DFT results

LiGe2N3(110) surface (Cmc2_1), 14.3 Å film; r²SCAN+SOC (remark: doubtful: it includes the strain energy of another functional's geometry); surface energy: 1.52 J/m²
GeSi2 (C2/m), (001) surface, 10.1 Å film, hydrogen-capped; HSE06@PBE; computed smallest direct gap: 2.127 eV
Ti2MoWSi8 (C222); DFT-r2SCAN (remark: doubtful: it includes the strain energy of another functional's geometry); formation energy: -0.42 eV per atom
corundum-type gallia(0001) surface, 9.0 Å film; PBE+D4 (remark: doubtful: it includes the strain energy of another functional's geometry); surface energy: 1.44 J/m²
Ba2OI2 (Ibam), Se_I center, 12.5% Se; DFT-PBE; net spin moment of the cell: 0.998 μB; largest spin moment on one atom: 0.407 μB
CuAu-ordered copper indium selenide, Va_Se^{0} center, 32-atom cell; B3LYP; computed widest gap near the Fermi level: 1.360 eV; computed gap between filled and empty levels: 1.360 eV [expt.: undoped CuInSe2 (chalcopyrite, I-42d): band gap 1.04 eV (300 K)]
Ge5Si9 (C2), Va_Ge^{0} center (site 2 of 3), 28-atom cell, Si-rich; WC (remark: doubtful: it includes the strain energy of another functional's geometry); formation energy: 3.58 eV
TeS3 (Im-3m), P substituting for Te, 1 in 8; AM05 (remark: doubtful: it includes the strain energy of another functional's geometry); substitution energy: -0.46 eV
Mg3MnO4 (C2/m), Va_O^{0} center (next to 5 Mg and 1 Mn), 32-atom cell; DFT-PBEsol; net spin moment of the cell: 0.000 μB; largest spin moment on one atom: 4.032 μB
In3P2As (Imm2); DFT (LDA); lowest optical phonon at the zone centre (negative if imaginary): 56.47 cm⁻¹
Sb2AsS2(110) surface (C2/m), 14.7 Å film; DFT-r2SCAN; electron affinity: 4.79 eV
LiYS2 (R-3m); DFT-HSE06; computed widest gap near the Fermi level: 2.906 eV; computed gap between filled and empty levels: 2.906 eV
Y3AlF12 (Im-3m); SevenNet-l3i5 (machine-learned potential); formation energy: -3.94 eV per atom
LaH2F (P6/mmm); PET-OMat-S (machine-learned potential); volume: 17.7 Å³ per atom
CrTiS4 (Cmmm), neutral Ti vacancy, 24-atom cell, from the pure elements; revPBE (remark: doubtful: it includes the strain energy of another functional's geometry); formation energy: 6.14 eV
rocksalt tin(II) selenide(001) surface, 12.0 Å film; DFT-r2SCAN; electron affinity: 3.57 eV [expt.: SnSe (orthorhombic (GeS-type, Pnma)): electron affinity 4.03 eV ((100) face, photoemission plus optical absorption)]
InGaN2 (R3m), neutral N vacancy (next to 3 Ga and 1 In), 28-atom cell, from the pure elements; PET-OMat-S (machine-learned potential); formation energy: 1.82 eV
HfZrO4 (Cmmm); DFT-PBE; lattice constant a: 6.903 Å; lattice constant b: 6.920 Å; lattice constant c: 3.248 Å; density: 7.144 g/cm³; mean distance to the nearest neighbour: 2.108 Å; mean distance from O to its 3 nearest neighbours: 2.109 Å
zincblende boron monoarsenide, Va_As^{0} center, 54-atom cell; DFT-r2SCAN (remark: doubtful); net spin moment of the cell: 0.926 μB
FeNi2ZnAl2 (Pm); DFT-PBE; lattice constant a: 6.359 Å; lattice constant b: 2.941 Å; lattice constant c: 8.098 Å; density: 6.736 g/cm³; mean distance to the nearest neighbour: 2.474 Å; β of the conventional cell: 107.7 °
In4AsN3 (P-43m); DFT-PBE; lattice constant a: 5.334 Å
Si3Ge3N8 (Pm), Si_Ge^{0} center (site 2 of 3), 28-atom cell, from the pure elements; DFT-PBE; formation energy: -2.50 eV
face-centered cubic gold; DFT-PBE; density: 18.23 g/cm³; mean distance from Au to its 12 nearest neighbours: 2.938 Å [expt.: density 19.3 g/cm³ (native gold)]
Cu (Fm-3m), neutral Cu vacancy, 27-atom cell, from the pure elements; DFT-PBEsol; formation energy: 1.15 eV [expt.: Cu (Fm-3m): vacancy formation energy 1.31 eV (monovacancy formation enthalpy, two-state trapping model fit, positron annihilation Doppler broadening)]
Li6F5Cl (P2/m), S_F center (site 2 of 3), 1 in 10; revPBE (remark: doubtful: it includes the strain energy of another functional's geometry); substitution energy: 5.37 eV
MnNbO4 (Cmmm); DFT-PBE (remark: not the ground state); largest spin moment on one atom: 3.606 μB
cubic barium metastannate (Pm-3m); DFT-PBEsol; lattice constant a: 4.135 Å; density: 7.141 g/cm³; mean distance to the nearest neighbour: 2.239 Å; mean distance from Ba to its 12 nearest neighbours: 2.924 Å [expt.: a = 4.119 Å (cubic perovskite, XRD), density 7.24 g/cm³]
Li6VBr8 (I4/mmm), Se substituting for Br (6-fold site), 1 in 16; DFT (LDA); net spin moment of the cell: 5 μB; largest spin moment on one atom: 2.163 μB
Ti2ZrCN2(110) surface (I4mm), 8.7 Å film; DFT-r2SCAN; work function: 2.76 eV
Co2CuAl, (001)-oriented film, about 8 Å thick (on the ordered crystal's own axes), with Zn for the outermost Al; DFT-PBEsol; work function: 4.88 eV
WP2 (tungsten diphosphide) (Cmc2_1), (010) surface, 5.5 Å film; DFT-PBE; surface energy: 1.36 J/m²
α-cristobalite GeO2 (P41212), (001) surface, 9.1 Å film; PBE+D3(BJ); ionization potential: 8.06 eV